DFT results

## Bi<sub>7</sub>HfS<sub>48</sub>Sb<sub>24</sub> [Cm]
r2SCAN+rVV10 results
total magnetic moment per atom: 0.00 μ_B/atom

## MoSi<sub>2</sub>Zr<sub>2</sub>(221) surface [P4/mbm]
r2SCAN results
E<sub>surf</sub>: 2.31 J m⁻²

## Co<sub>3</sub>Li<sub>4</sub>Nb<sub>2</sub>O<sub>16</sub>Ti<sub>3</sub> [Cm]
r2SCAN results
total magnetic moment per atom: 0.00 μ_B/atom

## ZrMoP [P-62m], (20-21) surface
r2SCAN results
E<sub>surf</sub>: 2.35 J m⁻²

## GeTiY [I4/mmm], no spin
r2SCAN+rVV10 results
volume per atom: 20.9 A^3/atom
measured: GeTiY (I4/mmm): volume 20.85 Å³/atom (diffraction)

## ILaRh [P-3m1]
r2SCAN+rVV10 results
total magnetic moment per atom: 0.00 μ_B/atom

## As<sub>8</sub>In<sub>4</sub>O<sub>32</sub>PrY<sub>3</sub> [I-42m]
B3LYP results
formation energy from the elements: -1.97 eV atom⁻¹

## Pd9Te4 [P21/c], (011) surface
r2SCAN results
E<sub>surf</sub>: 0.82 J m⁻²

## Ba<sub>2</sub>N<sub>8</sub>Si<sub>5</sub>(001) surface [Pmn2<sub>1</sub>]
r2SCAN+rVV10 results
remark: may be polar
E<sub>surf</sub>: 2.25 J m⁻²

## Se<sub>4</sub>Tb<sub>3</sub> [I-43d]
r2SCAN+rVV10 results
formation energy from the elements: -2.10 eV atom⁻¹

## Cu<sub>2</sub>PdTe<sub>6</sub>(11-20) surface [P-31m]
r2SCAN+rVV10 results
E<sub>surf</sub>: 0.45 J m⁻²

## AgHg2InS4 [Cm], Zn on In's site
r2SCAN+rVV10, against HSE06's band edges results
acceptor charge transition level referenced to the VBM: 0.04 eV
ionisation energy of the defect's deepest level with respect to the closer band edge: 0.04 eV

## SrSiTeO6 (2-1-12) surface [P312]
r2SCAN+rVV10 results
remark: about 3.2 eV less on a face of like energy
EA (semi-local DFT): 2.98 eV
ionisation energy I at the semilocal level: 7.33 eV

## Au<sub>2</sub>BiIn [Pm]
r2SCAN results
K<sub>0</sub>: 80 GPa

## Al<sub>3</sub>Hf<sub>5</sub>N [P6<sub>3</sub>/mcm]
a learned potential, on slabs that it relaxed and DFT didn't results
average surface energy of the equilibrium crystal shape from slabs relaxed with a machine-learned potential rather than DFT: 2.15 J m⁻²
area fraction of the dominant facet family in the Wulff shape (MLIP-relaxed slabs, no DFT relaxation): 31.3 %
Wulff shape flatness (MLIP-relaxed slabs, no DFT relaxation): 1.01
Wulff shape elongation (MLIP-relaxed slabs, no DFT relaxation): 1
sphericity Ψ of the Wulff construction from slabs optimized with a machine-learned interatomic potential and not with DFT: 0.97

## B6As [R-3m]
r2SCAN+rVV10 results
density: 3.61 g/cm^3
energy relative to competing phases: -178 meV/atom
atomization energy per atom: 6.05 eV atom⁻¹
measured: density 3.583 g/cm³ (boron carbide type, rhombohedral, 300 K, X-ray)